DFT results

| Crystal | Symmetry | System | measured | Method | Result |
|---|---|---|---|---|---|
| ZrTaCSi | R3m | - | - | revPBE | density of states within about 0.2 eV of the Fermi level 0.634 states/eV per atom; mean Fermi velocity 4.108 10⁵ m/s |
| ZrTi₂Si₂Ge | Cmmm | +0.75% [100] uniaxial strain | - | DFT (PBE) | density of states within about 0.2 eV of the Fermi level 0.568 states/eV per atom; energy relative to the unstrained cell 0.329 meV/atom; uniaxial stress, positive in tension 1.030 GPa |
| PdNi₃Ag₂Sn₂ | Pm | - | - | DFT-LDA | density of states within about 0.2 eV of the Fermi level 0.600 states/eV per atom |
| hcp cobalt | - | - | ordered moment = 1.71 μB (powder, for Co) | DFT (PBEsol) | density of states within about 0.2 eV of the Fermi level 0.829 states/eV per atom; spin polarisation near the Fermi level -63.33 %; largest spin moment on one atom 1.655 μB |